crystal  space group  case  functional  remark  highest optical phonon frequency at Γ [1/cm]  lab value
Ba₂PdS  No. 166  -  PBEsol  without LO-TO splitting  173  -
Ga₂AlB₃N₆  No. 189  -  PET-OMat-S+D3(BJ) (machine-learned potential)  without LO-TO splitting  1261  -
TiSiO4  Pmmm  -  PBEsol  without LO-TO splitting  895  -
V3Fe2  P4/mmm  -  PET-OMat-S (machine-learned potential)  without LO-TO splitting  330  -
C₂H₂N₆O₄  No. 14  at 1.5 GPa  SevenNet-0+D3(BJ) (machine-learned potential)  without LO-TO splitting  3038  -
K2GeF6  P-3m1  -1.2% biaxial strain in the (0001) plane  PBEsol  without LO-TO splitting  586  unstrained K2GeF6 (P-3m1): highest zone-centre phonon = 630 cm⁻¹ (powder, Raman)
Ba₂TiSnS₆  No. 99  -  SevenNet-0 (machine-learned potential)  doubtful: it relaxed to a cell whose proportions differ from the given one's by over 8%; without LO-TO splitting  430  -
Co₂Ga₃  No. 116  -  SevenNet-0 (machine-learned potential)  without LO-TO splitting  301  -
Ag₂PdO₂  No. 71  -2% isotropic strain within the (010) plane  PET-MAD-S 1.6 (machine-learned potential)  without LO-TO splitting  513  -
C₆H₄BCl₃N₂Se  No. 12  at 1.5 GPa  rVV10  without LO-TO splitting  3175  -
C₆H₉FO₄  No. 19  at 2 GPa  PET-MAD-S 1.6+D3(BJ) (machine-learned potential)  without LO-TO splitting  3376  -
Sb₂SSeTe  No. 12  -  rev-vdW-DF2  without LO-TO splitting  208  -
TiPtAu  No. 107  -  SevenNet-0 (machine-learned potential)  without LO-TO splitting  163  -
PtAg₅  No. 189  -  EAM (force field)  without LO-TO splitting  182  -
GeSi₄C₅  No. 156  -  PET-MAD-S 1.6 (machine-learned potential)  without LO-TO splitting  911  -
CaPbGe₂O₆  No. 225  -  PBEsol  without LO-TO splitting  799  -
MoZn₅  No. 189  -  HISS  without LO-TO splitting  254  -
lanthanum fluoride selenide  No. 194  -  PBEsol  without LO-TO splitting  307  -
SrCoF₆  No. 166  -  PET-OMat-S (machine-learned potential)  without LO-TO splitting  582  -
Cs₂CaCd₂S₄  No. 12  -  PBEsol  without LO-TO splitting  293  -
Zn4SSeTe2  P-4m2  -  PBEsol  without LO-TO splitting  276  -
SrPt2As  I-42d  -  PET-OMat-S (machine-learned potential)  without LO-TO splitting  313  -
TaCu₃  No. 194  -  HSE06  without LO-TO splitting  226  -
Na2MnS2  Ibam  -  r²SCAN  not the ground state; without LO-TO splitting  330  -
InGaSe₂  No. 84  -  PET-OMat-S (machine-learned potential)  without LO-TO splitting  276  -
Gd₃Pt₂AuIn₃  No. 189  -  PBEsol  without LO-TO splitting  162  -
Zn₅SeTe₄  No. 82  -  SevenNet-0 (machine-learned potential)  without LO-TO splitting  172  -
Hf₂CoCu₃Al₂  No. 156  -  PBEsol  without LO-TO splitting  351  -
HgCd4S3Se2  Imm2  -  PET-MAD-S 1.6 (machine-learned potential)  without LO-TO splitting  268  -
CsAgPtF₆  No. 149  -  PET-MAD-S 1.6 (machine-learned potential)  without LO-TO splitting  585  -
Ti₂WP₂  No. 127  -  PET-MAD-S 1.6 (machine-learned potential)  without LO-TO splitting  389  -
Cu₆SnWSe₈  No. 216  -  PET-OMAD-S (machine-learned potential)  without LO-TO splitting  286  -